DFT results

Formula	Symmetry	Functional	Result	measured
Y2Ir3CuGa4	P-4m2	r2SCAN	wavelength (dip in reflectance) 540 nm; reflectance (dip in reflectance) 49 %	-
NH4SnBr3	R3	r2SCAN+rVV10	electron density of states mass 0.76 m_e; effective density of conduction states at 300 K 1.7e+19 per cm³; distance to the next conduction band 0.36 eV; hole mass 0.29 m_e; hole density of states mass 0.28 m_e; effective density of valence states at 300 K 3.8e+18 per cm³	-
Sr3Cu6P5	Pmmn	r2SCAN	electrons per atom (filled shells, Cu 3d) 9.7; band centre from the Fermi level (filled shells, Cu 3d) -3.21 eV; electrons per atom (filled shells, P 3p) 4.4; band centre from the Fermi level (filled shells, P 3p) -3.24 eV	-
FeCo7	P4/mmm	r2SCAN	states at the Fermi level 0.54 per eV per atom	-
HfZnAl4	Cmmm	r2SCAN	interband ε2 (3 eV) 22; interband ε2 (5 eV) 7.9	-
MnN	F-43m	r2SCAN	log moment slope with log volume 1.02; hydrostatic bulk modulus 152 GPa	MnN (I4/mmm): bulk modulus = 173 GPa (powder, X-ray diffraction in a diamond anvil cell)
Sn2(PO4)Cl	Ama2	r2SCAN	gap slope with pressure -30.5 meV/GPa; calculated gap slope with log volume 0.95 eV; calculated least direct gap slope with log volume 0.10 eV; hydrostatic bulk modulus 31.1 GPa	-
Pd3Pt4Ge	I4/mmm	r2SCAN	states at the Fermi level per eV per atom of its element (Pd 4d) 1.28; states at the Fermi level per eV per atom of its element (Pt 5d) 1.17; states at the Fermi level per eV per atom of its element (Ge 4s) 0.13; states at the Fermi level per eV per atom of its element (Ge 4p) 0.13	-